cubic BaFeO3 [Pm-3m] was studied in PBEsol, where its atomic volume equals 11.8 Å³/atom. In the lab, BaFeO3 (R3m) shows a volume of 13.08 Å³/atom (293 K, diffraction). Within PBEsol, ε-tantalum nitride [P6̄2m] is found to have an atomic volume of 11.2 Å³/atom. As measured, it has a volume of 11.34 Å³/atom (diffraction). Within PBE+rVV10L, LiV₂O₄ (lithium vanadium oxide) [P2₁/m] is found to have a net magnetization of 0.43 μB per atom. Within PBE, β-tin germanium is found to have a D(E) averaged from about 0.2 eV below to about 0.2 eV above E_F of 0.412 states/eV per atom, an avg. Fermi velocity v_F of 13.28 10⁵ m/s, a G_VRH of 35.61 GPa, a Young's modulus (Voigt–Reuss–Hill average) of 91.24 GPa, a relative energy vs. the P43212 polymorph of 79.61 meV/atom and a Poisson's ratio (Voigt–Reuss–Hill average) of 0.281. Experimentally, Ge (Fd-3m) has a shear modulus of 55 GPa (polycrystal, 298 K), a Young's modulus of 141 GPa (single crystal) and a Poisson's ratio of 0.273 (300 K). Within PBE, Sr₂PbHfO₆ (strontium lead hafnium oxide) [Pmm2] is found to have an electron effective mass m* of 0.26 m₀. Within MACE-MPA-0 (machine-learned potential), magnesium antimonate (MgSb₂O₆) [Cmmm] is found to have an atomic volume of 11.8 Å³/atom. In experiments on MgSb2O6 (P42/mnm), the volume is 10.97 Å³/atom (diffraction). TaRuN₂ (tantalum ruthenium nitride) [P3m1] (at 10 GPa) was studied in PBEsol, where its atomic volume equals 10.1 Å³/atom. Within SevenNet-0+D3(BJ) (machine-learned potential), Sn3SSe5 [P3m1] (+1% biaxial strain in the (0001) plane) is found to have an atomic volume of 24.5 Å³/atom. ordered Zr₀.₇₅Ti₀.₂₅O₂ [P4̄m2] (at 4 GPa) was studied in PBEsol, where its volumetric change equals -2.045 %. NdBC [I4mm] was studied in PBEsol, where its net magnetization equals 0.96 μB per atom. L10 NiMn [P4/mmm] was studied in LDA (remark: doubtful: it includes the strain energy of another functional's geometry), where its enthalpy of formation equals 0.22 eV per atom. Within PBEsol, CoNi3Si4 [Pm] (+3% biaxial strain in the (100) plane, other dimensions held) is found to have a mean distance to the closest neighbouring atom of 2.289 Å, a minimum first-shell coordination distance d_min of Ni of 2.281 Å and a longest Ni–neighbour distance in the first coordination sphere of 2.800 Å. BaSrHf₂O₆ (barium strontium hafnium oxide) [P4/mmm] was studied in mBJ, where its calculated band gap E_g equals 5.14 eV. La₂PtVO₆ (lanthanum platinum vanadium oxide) [P4/mmm] was studied in PBEsol, where its volumetric mass density equals 8.326 g/cm^3, its mean distance to the closest neighbouring atom equals 2.121 Å, its lattice constant a equals 3.994 Å, its cell parameter along the c axis equals 7.748 Å and its average nearest-neighbor distance at the 6-coordinate Pt site equals 1.991 Å. Within PBE, V₆FeNi intermetallic [Pm3̄] is found to have a D(E) averaged from about 0.2 eV below to about 0.2 eV above E_F of 0.873 states/eV per atom. A sheet of InGaS2 (+1.5% uniaxial strain in its plane, at right angles to a shortest lattice vector) was studied in MS2 (remark: doubtful), where its electron affinity (EA) equals 4.07 eV. Li₂NbBiO₆ (lithium niobium bismuth oxide) [R3] (-1% biaxial strain in the (0001) plane) was studied in PET-MAD-S 1.6+D3(BJ) (machine-learned potential), where its strain energy equals 2.002 meV/atom and its ⟨σ_∥⟩ (tension positive) equals -2.786 GPa. Within PBE, BaSrTi2O6 [Imm2] is found to have a calculated band gap E_g of 2.05 eV. When Ba0.5Sr0.5TiO3 (alloy, Pm-3m) is measured, the optical gap is 3.05 eV (film, spin-coated at 5500 rpm on Si(100), annealed 850 C, reflectance Tauc plot). Sr₂MgReO₆ (strontium magnesium rhenium oxide) [Fm3̄m] (+4.5% shear strain between [001] and [110]) was studied in PBE, where its D(E) averaged from about 0.2 eV below to about 0.2 eV above E_F equals 0.365 states/eV per atom, its spin polarization around the Fermi energy equals 75.44 %, its maximum spin magnetic moment on a single atom equals 0.422 μ_B, its strain energy equals 6.244 meV/atom and its shear stress equals 3.520 GPa. ZrCuSi₂ (zirconium copper silicide) [P4/nmm] (-3% biaxial strain in the (001) plane) was studied in PW91, where its D(E) averaged from about 0.2 eV below to about 0.2 eV above E_F equals 0.347 states/eV per atom. Within PBEsol, CdNi₂O₄ (cadmium nickel oxide) [Fd3̄m] (-1.5% biaxial strain in the (110) plane) is found to have a volumetric mass density of 6.550 g/cm^3, a mean distance to the closest neighbouring atom of 1.959 Å, a minimum first-shell coordination distance d_min of O of 1.927 Å, a longest O–neighbour distance in the first coordination sphere of 2.130 Å and a (110) out-of-plane strain of 1.913 %. TaSbSe₅ [Cmcm] was studied in SevenNet-l3i5 (machine-learned potential), where its enthalpy of formation equals -0.04 eV per atom. K₃ClI₂ [P3̄m1] was studied in WC, where its calculated minimum direct band gap equals 3.789 eV. Within PET-OMat-S (machine-learned potential), W₂Nb₂As₃P₅ [Cm] is found to have an enthalpy of formation of -0.40 eV per atom. rock-salt titanium nitride was studied in AM05, where its D(E) averaged from about 0.2 eV below to about 0.2 eV above E_F equals 0.404 states/eV per atom, its avg. Fermi velocity v_F equals 7.307 10⁵ m/s, its G_VRH equals 198.8 GPa, its Young's modulus (Voigt–Reuss–Hill average) equals 489.5 GPa, its second-order elastic constant C11 equals 644.8 GPa and its second-order elastic constant C12 equals 132.6 GPa. Experiment gives it a shear modulus of 173 GPa (Brillouin scattering), a Young's modulus of 440 GPa, a C11 of 625 GPa (cubic) and a C12 of 165 GPa (cubic). AlInO₃ (aluminum indium oxide) [R3c] (-1.6% biaxial strain in the (0001) plane) was studied in AM05, where its calculated band gap E_g equals 2.56 eV. cubic BaSnO3 [Pm-3m] was studied in PBEsol, where its atomic volume equals 14.1 Å³/atom. Experimentally, it has a volume of 13.87 Å³/atom (diffraction). Mn2FeCo [Immm] (+0.8% biaxial strain in the (001) plane) was studied in PBEsol (remark: doubtful), where its net magnetization equals 1.64 μB per atom. AlGa₃P₂As₂ [Cm] was studied in PET-OMat-S (machine-learned potential), where its atomic volume equals 22.2 Å³/atom. TiVCN [Cm] was studied in PBEsol, where its D(E) averaged from about 0.4 eV below to about 0.4 eV above E_F equals 0.422 states/eV per atom. RbLiNb₂O₆ (rubidium lithium niobium oxide) [R3] (on the lattice of KLiNb2O6) was studied in HSE06@PBE, where its calculated band gap E_g equals 5.95 eV. YAlN₂ (yttrium aluminum nitride) [R3̄m] was studied in PET-MAD-S 1.6 (machine-learned potential), where its enthalpy of formation equals -1.51 eV per atom.